Computed values

Compound & Symmetry & Case & Theory & Remark & Result & experiment \\
\hline
orthorhombic BaTiSb₂ & Cmcm & - & SCAN+rVV10 & - & mean atomic volume 30.6 A^3/atom & - \\
hexagonal SrAgSb & P6̄m2 & lattice parameters set to BaAgSb values & HSEsol & - & theoretical electronic band gap 0.24 eV & - \\
Ca3Cd2Ge4 & C2/m & - & PBEsol & - & ΔE_f -0.49 eV atom⁻¹ & - \\
CuGaO2 & Pna21 & -1.6% biaxial strain in the (010) plane & HSE06 & - & mean atomic volume 11.8 A^3/atom & unstrained CuGaO2 (Pna21): volume = 11.90 Å³/atom (293 K, diffraction) \\
monoclinic CH₇N₇O₄ & Pc & ε_biax = +1.2% in the (001) plane & rVV10 & - & strain energy 0.141 meV/atom; mean biaxial stress (tension positive) 0.202 GPa & - \\
AgZrPd2 & P63/mmc & - & PET-OMAD-S (machine-learned potential) & - & incompressibility 152 GPa & - \\
B2 lead selenide & - & - & SCAN+rVV10 & - & ΔE_f -0.31 eV atom⁻¹ & PbSe (Fm-3m): formation enthalpy = -102.9 kJ/mol (298 K) \\
monoclinic FeCoPd₄Ni₅ & Cm & ε_biax = +1.5% in the (001) plane & EAM (force field) & - & strain energy 3.315 meV/atom; mean biaxial stress (tension positive) 2.727 GPa & - \\
rhombohedral Re₂SSeTe₂ & R3m & - & r2SCAN & - & total magnetic moment per atom 0.31 μ_B/atom & - \\
monoclinic In₃Al₂N₅ & C2/m & - & RPA@r²SCAN & - & ΔE_f -0.36 eV atom⁻¹ & - \\
rhombohedral Hg₂Cd₃S₄Te & R3m & +2.25% (101̄0) biaxial strain, out-of-plane dimension fixed & HSE06 & - & theoretical electronic band gap 0.00 eV & - \\
NbS2 & R-3m & +1.2% biaxial strain in the (0001) plane & PBEsol+DMFT & - & largest persistent d-electron local moment in the paramagnet 0.180 μB; largest instantaneous d-shell magnetic moment 1.675 μB; quasiparticle mass enhancement 1.130 & - \\
orthorhombic TbRu₂CP & Cmcm & - & PBEsol & - & ΔE_f -0.73 eV atom⁻¹ & - \\
triclinic C₁₀H₇As₃ & P1̄ & - & r²SCAN+rVV10 & - & harmonic mean of the directional hole effective masses 1.461 m₀ & - \\
B2 iron monosilicide & - & - & PBEsol & - & mean atomic volume 10.2 A^3/atom & - \\
SrNa2SiTe4 & I222 & - & WC & - & mean atomic volume 33.0 A^3/atom & - \\
rhombohedral Zr₂GaB & R3̄m & ε_biax = -0.5% in the (112̄0) plane & r2SCAN & - & density of electronic states g(E) within roughly 0.2 eV on either side of the Fermi level 0.421 states/eV per atom; mean carrier speed at the Fermi energy 5.133 10⁵ m/s; strain energy 0.655 meV/atom; mean biaxial stress (tension positive) -1.119 GPa & - \\
trigonal TlGaSSe & P3m1 & +1.5% strain applied along the [11̄00] axis & HSE06+D3 & - & unit-cell parameter a 3.871 angstrom; unit cell dimension c 8.203 angstrom; mass density 6.066 g/cc; mean distance to the closest neighbouring atom 2.518 angstrom; minimum distance from Se to its nearest neighbors 2.653 angstrom; maximum first-shell Se–neighbour separation r_max 2.657 angstrom & - \\
cubic RbAgCu₂H₄ & F4̄3m & - & PET-OMat-S (machine-learned potential) & - & ΔE_f 0.20 eV atom⁻¹ & - \\
hexagonal BaRh₃Zn₂ & P6/mmm & -3.6% (0001) biaxial strain, out-of-plane dimension fixed & r2SCAN & doubtful: the average over energy may be far from the value at the Fermi level itself, and can even change the other way & density of electronic states g(E) within roughly 0.2 eV on either side of the Fermi level 0.899 states/eV per atom & - \\
hexagonal Y₂Rh₆Al₃B & P6̄m2 & - & r2SCAN & - & mass density 7.729 g/cc; mean distance to the closest neighbouring atom 2.457 angstrom; unit-cell parameter a 5.582 angstrom; unit cell dimension c 7.062 angstrom; ⟨d_NN⟩ (Rh site, 8-fold coordination) 2.592 angstrom & - \\
monoclinic Mo₃ReSe₄Te₄ & Pm & +1% strain applied along the [010] axis & r²SCAN+rVV10 & - & maximum first-shell Te–neighbour separation r_max 2.756 angstrom; average strain perpendicular to the loading direction -0.317 % & - \\
Pd8TeSe & C2 & -1% biaxial strain in the (001) plane & PBEsol & - & mean atomic volume 15.5 A^3/atom & - \\
trigonal In₄Ga₂N₃As₃ & P3m1 & ε_biax = +0.75% in the (0001) plane & HSE06 & - & theoretical electronic band gap 0.00 eV & - \\
orthorhombic Mg₄Sn₃S₇ & Imm2 & at 1 GPa & GW (G0W0 from r²SCAN) & - & theoretical electronic band gap 0.60 eV & - \\
trigonal Cd₅Hg₃S₈ & P3m1 & ε_biax = -0.8% in the (112̄0) plane & Stillinger-Weber (force field) & - & mean atomic volume 24.7 A^3/atom & - \\
rhombohedral CdPb₃S₃Se & R3m & lattice parameters set to MgPb₃S₃Se values & WC & - & theoretical direct band gap 0.675 eV & - \\
cubic NbSn & P2₁3 & - & LDA & - & density of electronic states g(E) within roughly 0.2 eV on either side of the Fermi level 0.522 states/eV per atom & - \\
Ag2CuF4 & Cmce & -0.5% biaxial strain in the (001) plane & HSE06 & - & maximum local spin moment 0.767 μB & - \\
tetragonal FeRh₂In₃ & P4/mmm & - & PET-OMat-S (machine-learned potential) & not the ground state & ΔE_f -0.15 eV atom⁻¹ & - \\
monoclinic HfTaTeSSe₂ & C2/m & - & LDA & - & density of electronic states g(E) within roughly 0.4 eV on either side of the Fermi level 0.414 states/eV per atom & - \\
As3SbSTe5 & R3m & - & r²SCAN+D3(BJ) & - & mean atomic volume 27.3 A^3/atom & - \\